First-principles data

a (11-1)-oriented CsAg<sub>7</sub>Bi<sub>8</sub>F<sub>32</sub> surface (space group Cm) was studied in r2SCAN, where its surface energy σ equals 0.3 J/m². ZnZrSn5O13 (space group C2/m) was studied in the study of doping limits (r²SCAN, against HSE06's band edges), where its p-type Fermi level limit above E<sub>v</sub> equals 1.62 eV and its n-type doping limit below the CBM equals -0.99 eV. Within r2SCAN, a (110)-oriented Pb<sub>8</sub>RhTi<sub>15</sub>O<sub>39</sub>F surface (space group Cm) is found to have a surface energy σ of 0.6 J/m². Within HSE06, Ba2GeSi7O18 (space group P1) is found to have a calculated band gap of 6.2 eV. PaPdGa5 (space group P4/mmm) was studied in r2SCAN, where its atomic volume equals 18 A^3/atom. Ca<sub>2</sub>Cd<sub>15</sub>Al<sub>2</sub>Si<sub>6</sub>O<sub>32</sub> (space group P-1) was studied in HISS, where its calculated electronic band gap at the HISS level equals 3.79 eV and its offset of the lowest direct gap above the band gap calculated with HISS equals 0.00 eV. Within an optimally tuned hybrid (PBE-based, with a spin-orbit correction), Cd<sub>3</sub>(BO<sub>3</sub>)<sub>2</sub> (space group Pnnm) is found to have a calculated energy difference ΔE<sub>g</sub> between the smallest direct and fundamental band gaps using the optimally tuned (OT) hybrid of 0.00 eV. Mg<sub>2</sub>CdTeSe<sub>2</sub> (space group Imm2) was studied in HSE06, where its calculated minimum direct band gap equals 2.40 eV and its calculated band gap with SOC equals 2.28 eV. Cu3PSe4 (space group Pmn21) was studied in the study of doping limits (r²SCAN, against HSE06's band edges), where its p-type Fermi level limit above E<sub>v</sub> equals -1.00 eV and its n-type doping limit below the CBM equals 0.59 eV. BaSr3Cu12O16 (space group Immm) was studied in HSE06, where its calculated band gap equals 2.8 eV. Nb<sub>7</sub>V<sub>8</sub>AsO<sub>32</sub> (space group P1) was studied in HSE06, where its formation enthalpy equals -2.6 eV/atom. TlSbO3 (space group Fd-3m) was studied in r2SCAN, where its atomic volume equals 15 A^3/atom. In experiments on TlSbO3 (P6322), the volume is 17.40 Å³/atom (diffraction). Within HSE06, CeSiO4 (space group I41/amd) is found to have a calculated minimum direct band gap of 3.23 eV. Cs<sub>2</sub>NaBiO<sub>3</sub> (space group P2<sub>1</sub>3) was studied in HSE06, where its atomic volume equals 28 A^3/atom. Within RPBE, a (001)-oriented Mn<sub>2</sub>FeRh<sub>4</sub>Sb surface (space group Pmmn) is found to have a RPBE ΔE<sub>ads</sub>(*O) of 0.73 eV. The (100) surface of KBiSe2 (space group Fd-3m) was studied in r²SCAN+rVV10, where its IP equals 4.7 eV. Zn<sub>3</sub>SbTe<sub>2</sub> (space group Cmc2<sub>1</sub>) was studied in r2SCAN, where its formation enthalpy equals -0.3 eV/atom. LiLa2AsO6 (space group R-3) was studied in HSE06, where its calculated band gap equals 6.0 eV. Y2Zr6P9 (space group P-31m) was studied in r2SCAN, where its formation enthalpy equals -1.5 eV/atom. Within the study of doping limits (r²SCAN, against HSE06's band edges), Cs<sub>13</sub>NaMgGe<sub>16</sub> (space group P2<sub>1</sub>/c) is found to have a p-type Fermi level limit above E<sub>v</sub> of 0.95 eV, an n-type doping limit below the CBM of 0.65 eV and a lower of the two doping limits, each measured into the gap from its band edge of 0.65 eV. a (31-1)-oriented Co<sub>24</sub>OsPt<sub>23</sub> surface (space group Cm) (slab: large) was studied in r2SCAN, where its energy of adsorption of H<sub>2</sub>O (r²SCAN meta-GGA) equals -0.54 eV, its energy of adsorption of NH<sub>3</sub> (r²SCAN meta-GGA) equals -1.34 eV and its ΔE<sub>ad</sub>(H<sub>2</sub>O) − ΔE<sub>ad</sub>(NH<sub>3</sub>) from DFT with r²SCAN equals 0.80 eV. Within r2SCAN, ZrNb<sub>2</sub>WMoO<sub>13</sub> (space group Pm) is found to have a formation enthalpy of -2.6 eV/atom. Within an estimate of Ce³⁺'s light (PBEsol ΔSCF and a learned potential's force constants), NaLiCaI4 (space group Pnma) is found to have a predicted Stokes shift ΔS of the Ce³⁺ activator of 0.20 eV and an estimated PL linewidth of each Ce(III) doublet component at T = 300 K of 169 meV. Within r²SCAN+rVV10, a (102)-oriented LiInI<sub>2</sub> surface (space group I-42d) (remark: perhaps lowered by a distortion) is found to have a surface energy σ of 0.2 J/m².